DFT results

TiRhAl4 (Cmmm)
functional: r2SCAN
calculated energy band gap: 0.00 eV

Sn4O (No. 221)
functional: r2SCAN+rVV10
calculated energy band gap: 0.00 eV

MgZr3 (No. 59)
functional: HSE06
calculated energy band gap: 0.00 eV

BiScS3 (No. 11), in the unit cell of BiInS3
functional: r2SCAN-L
calculated energy band gap: 1.84 eV

rhombohedral antimony telluride (No. 166), sheared by +3.6% between the [1-100] and [11-20] axes
functional: r2SCAN+D4
calculated energy band gap: 0.18 eV
experimental value: unstrained Sb2Te3 (rhombohedral, R-3m): band gap = 0.3 eV

YAgOSe (No. 129)
functional: SCAN
calculated energy band gap: 1.47 eV

BaAl2Te4 (No. 66)
functional: HSE06
calculated energy band gap: 2.37 eV

TaNbPt2Zn8 (No. 12)
functional: HSE06
calculated energy band gap: 0.00 eV

Au3ZnGa2 (No. 123)
functional: PBEsol
calculated energy band gap: 0.00 eV

LuCuO2 (P63/mmc), -1.5% biaxial strain in the (10-10) plane
functional: DD-RSH-CAM
calculated energy band gap: 4.96 eV

Cs2KRbAu4Se4 (No. 44), uniaxial ε_[100] = +2%, ε⊥ = 0
functional: PBEsol
calculated energy band gap: 1.61 eV

CuTlGeS4 (No. 82), in the unit cell of CuInGeS4
functional: HSE06
calculated energy band gap: 1.61 eV

SnI2 (P3m1), +2.25% shear strain between [0001] and [1-100]
functional: HSE06
calculated energy band gap: 2.33 eV
experimental value: SnI2 (C2/m): optical gap = 2.57 eV (the direct exciton band, at 13 K, by polarised reflectivity, on a single crystal)

alpha-silver gallium oxide (No. 166)
functional: PBEsol+D3(BJ)
calculated energy band gap: 0.72 eV
experimental value: optical gap = 2.38 eV (optical onset)

Hf2GeN (No. 194), in the unit cell of Ti2GeN
functional: PBEsol
calculated energy band gap: 0.00 eV

TaRuAl (I4mm)
functional: r2SCAN
calculated energy band gap: 0.00 eV